Computed values

crystal & space group & case & theory & remark & result & experiment \\
\hline
C$_{4}$H$_{4}$TlI$_{3}$N$_{2}$ & P-1, triclinic & at 2 GPa & r2SCAN+D3(BJ) & - & unit-cell parameter a 6.954 Å; lattice parameter b 9.104 Å; lattice parameter c 9.244 Å; mass density 4.434 g/cm³; average nearest-neighbor distance 1.567 Å; minimum distance from N to its nearest neighbors 1.328 Å & - \\
Ir$_{4}$As$_{4}$TeS$_{3}$ & R3, rhombohedral & - & GGA-PBEsol & - & transverse acoustic velocity v$_{T}$ in polycrystalline form 3.208 km/s; Debye temperature (elastic) 411.9 K & - \\
RuNiCu$_{3}$Al$_{5}$ & P4mm, tetragonal & - & r2SCAN+rVV10 & - & E$_{f}$ -0.45 eV/atom & - \\
AgIn$_{3}$P$_{2}$Te$_{2}$ & P-4m2, tetragonal & - & r²SCAN & - & minimum optical phonon frequency ω$_{min}$ at the Γ point (imaginary modes negative) 25.90 cm^-1 & - \\
Cr7Ge & I4/mmm & - & SOGGA11 & - & N(E) within ~0.2 eV of E$_{F}$ 0.827 states/eV per atom; maximum site-projected spin moment 0.000 μB & - \\
SnPt$_{4}$S$_{7}$Se$_{3}$ & P3m1, trigonal & at 1.5 GPa & DFT-LDA & - & N(E) within ~0.4 eV of E$_{F}$ 0.142 states/eV per atom & - \\
C4H12F2CuN20 & P4nc & - & DFT-LDA & - & net spin moment 0.03 μB per atom & - \\
WMoAs₂Br₂ & P3m1, No. 156 & (0001) in-plane biaxial strain of +1% & DSH & - & calculated band gap 0.92 eV & - \\
CaMgZn2Se4 & Amm2 & - & HSE & - & volume 28.1 Å^3/atom & - \\
ScIr$_{2}$Co & P4/mmm, tetragonal & - & GGA-PBEsol & - & net spin moment 0.16 μB per atom & - \\
SrZn4Sn & F-43m & - & GGA-PBEsol & - & minimum optical phonon frequency ω$_{min}$ at the Γ point (imaginary modes negative) 67.26 cm^-1 & - \\
Fe$_{6}$PtPd & Fm-3m, cubic & +1% uniaxial strain along [001] & GGA-PBEsol & - & mass density 10.68 g/cm³; average nearest-neighbor distance 2.584 Å; minimum distance from Pd to its nearest neighbors 2.584 Å; maximum distance from Pd to its first-shell neighbors 2.603 Å; mean lateral strain ε$_{lat}$ -0.444 % & - \\
URu₄B & P6/mmm, No. 191 & - & MACE-MPA-0 (machine-learned potential) & without LO-TO splitting & highest-frequency Γ mode without LO–TO splitting 685 cm^-1 & - \\
MnHfSb$_{2}$ & P-3m1, trigonal & - & TASK & - & N(E) within ~0.2 eV of E$_{F}$ 0.291 states/eV per atom; avg. Fermi velocity v$_{F}$ 6.498 10⁵ m/s; degree of spin polarisation around E$_{F}$ -12.75 %; maximum site-projected spin moment 4.259 μB & - \\
RbVBr$_{3}$ & P6$_{3}$/mmc, hexagonal & +1.5% uniaxial strain along [1-100] & r²SCAN & - & unit-cell parameter a 7.530 Å; lattice parameter c 6.441 Å; mass density 3.987 g/cm³; average nearest-neighbor distance 2.859 Å; minimum distance from V to its nearest neighbors 2.644 Å; maximum distance from V to its first-shell neighbors 2.649 Å & unstrained RbVBr3 (P63/mmc): a = 7.408, c = 6.28 Å (diffraction) \\
SnC & P6$_{3}$mc, hexagonal & +1.6% uniaxial strain along [11-20], other dimensions held & DFT-LDA & - & directional harmonic mean hole mass ⟨1/m$_{h}$*⟩⁻¹ 0.226 m₀; E$_{strained}$ − E$_{unstrained}$ 3.364 meV per atom; σ (uniaxial, tension positive) 4.243 GPa & - \\
ZnSe & Fm-3m, cubic & - & PET-MAD-S 1.6 (machine-learned potential) & - & volume 18.8 Å^3/atom & ZnSe (F-43m): volume = 22.76 Å³/atom (diffraction) \\
ZrPd5Ga & P4/mmm & +2% uniaxial strain along [001], other dimensions held & r²SCAN & - & average nearest-neighbor distance 2.625 Å; minimum distance from Ga to its nearest neighbors 2.540 Å; maximum distance from Ga to its first-shell neighbors 2.540 Å & - \\
CsHg$_{2}$TlTe$_{4}$ & I222, orthorhombic & - & DD-r2SCANH & - & calculated band gap 1.82 eV & - \\
C$_{5}$H$_{13}$O$_{3}$P & P2$_{1}$/c, monoclinic & at 2 GPa & r2SCANh & - & calculated band gap 6.92 eV & - \\
Ba$_{3}$SrPd$_{4}$Te$_{4}$ & C2, monoclinic & -0.75% biaxial strain in the (010) plane & r²SCAN & - & unit-cell parameter a 6.484 Å; lattice parameter b 16.41 Å; lattice parameter c 6.485 Å; mass density 6.909 g/cm³; average nearest-neighbor distance 2.951 Å; minimum distance from Te to its nearest neighbors 2.680 Å & - \\
MoCo$_{4}$Ga$_{3}$ & P4/mmm, tetragonal & - & WC & - & volume 11.9 Å^3/atom & - \\
ZrScP$_{4}$ & P6/mmm, hexagonal & - & PET-OMAD-S (machine-learned potential) & - & elastic tensor component C$_{11}$ 136.0 GPa; elastic tensor component C$_{12}$ 144.1 GPa; elastic tensor component C$_{13}$ 55.99 GPa; elastic tensor component C$_{33}$ 193.2 GPa; elastic tensor component C$_{44}$ 9.15 GPa & - \\
InScB$_{2}$N$_{4}$ & I-42m, tetragonal & - & HSE & - & elastic tensor component C$_{33}$ 490.9 GPa; elastic tensor component C$_{44}$ 30.68 GPa; Hill-averaged Poisson ratio 0.363; polycrystalline longitudinal elastic wave velocity v$_{l}$ 7.887 km/s; transverse acoustic velocity v$_{T}$ in polycrystalline form 3.658 km/s; Debye temperature (elastic) 575.9 K & - \\
TiNi$_{2}$Si$_{6}$ & P-3m1, trigonal & - & DFT-LDA & - & N(E) within ~0.2 eV of E$_{F}$ 0.408 states/eV per atom & - \\
Sn$_{2}$GeTe$_{6}$ & R-3, rhombohedral & - & r²SCAN & doubtful: it includes the strain energy of another functional's geometry & E$_{f}$ -0.05 eV/atom & - \\
layered LiNbO$_{2}$ & - & +1.5% uniaxial strain along [1-100] & HSE & - & mean lateral strain ε$_{lat}$ -0.259 % & - \\
LiHfPd$_{2}$ & Fm-3m, cubic & - & HSE & - & E$_{f}$ -0.70 eV/atom & - \\
Fe7InCN & P42/mmc & - & r²SCAN & doubtful: it includes the strain energy of another functional's geometry & energy relative to the F-43m ordering 0.531 meV per atom & - \\
InAlPAs & Pmm2 & at 1.5 GPa & GGA-PBEsol & - & electron effective mass m* 0.30 m₀ & - \\
BaGe3O4 & P-62c & - & HSE & - & calculated band gap 3.08 eV & - \\
cubic BaTiO$_{3}$ & - & - & WC & - & volume 12.6 Å^3/atom & volume = 12.86 Å³/atom (diffraction) \\